[PET-OMat-S (machine-learned potential)] Co3NiAl4 [R3]: bulk modulus = 156 GPa
[DFT-LDA] CaPb3 [Pm-3m]: bulk modulus = 48 GPa
[PET-OMat-S (machine-learned potential)] Hg3Zn3TeS2Se3 [P31m]: bulk modulus = 48 GPa
[DFT (PBEsol)] Cu2InAlO4 [P-3m1]: bulk modulus = 153 GPa
[MACE-MPA-0 (machine-learned potential)] Ga2NbSbO8 [Cm]: bulk modulus = 153 GPa
[PBEsol+D3(BJ)-ATM] yttrium orthoaluminate (YAlO3) [Imma]: bulk modulus = 207 GPa; vs observed: YAlO3 (Pnma): bulk modulus = 192 GPa (isothermal equation of state from diffraction to 8.8 GPa)
[SevenNet-l3i5 (machine-learned potential)] PtPdSi [F-43m]: bulk modulus = 206 GPa
[bond-order (force field)] zinc telluride (ZnTe) [R3m]: bulk modulus = 58 GPa; vs observed: ZnTe (F-43m): bulk modulus = 50.9 GPa
[PET-MAD-S 1.6 (machine-learned potential)] ruthenium diselenide (RuSe2) [Pnnm], at the lattice parameters of FeSe2: bulk modulus = 239 GPa
[DFT-LDA] ScAlAs2 [P3m1]: bulk modulus = 66 GPa
[MACE-MPA-0+D3(BJ) (machine-learned potential)] CaZn3O4 [Amm2]: bulk modulus = 111 GPa
[DFT (PBEsol)] TaZrN2 [P-6m2]: bulk modulus = 309 GPa
[DFT (PBEsol)] GeSn5N8 [F-43m]: bulk modulus = 182 GPa
[PBEsol+D3(BJ)] GaAlNP [R3m]: bulk modulus = 115 GPa
[DFT (PBE)] SrMgO2 [Pnma]: bulk modulus = 66 GPa
[DFT (PBE)] manganese (Mn) [Fm-3m]: bulk modulus = 284 GPa; vs observed: Mn (α, I-43m): bulk modulus = 120 GPa
[DFT-LDA] bcc molybdenum: bulk modulus = 290 GPa; vs observed: bulk modulus = 263 GPa (bcc, polycrystal)
[DFT (PBE)] SiGe [P3m1]: bulk modulus = 75 GPa
[DFT (PBEsol)] MoAg [R-3m], on the lattice of MoCu: bulk modulus = 382 GPa
[PET-OMat-S (machine-learned potential)] Mo10Ge3Si3 [Fmm2]: bulk modulus = 216 GPa
[MEAM (force field)] cubic aluminum nitride [F-43m]: bulk modulus = 239 GPa; vs observed: AlN (wurtzite, P63mc): bulk modulus = 207.9 GPa
[PET-MAD-S 1.6 (machine-learned potential)] YIn2GaO6 [R3], on the lattice of BiIn2GaO6: bulk modulus = 148 GPa
[PET-OMat-S (machine-learned potential)] Ti3Cu [Pm-3n]: bulk modulus = 115 GPa
[GFN1-xTB (tight binding)] LiPt7 [Fm-3m]: bulk modulus = 177 GPa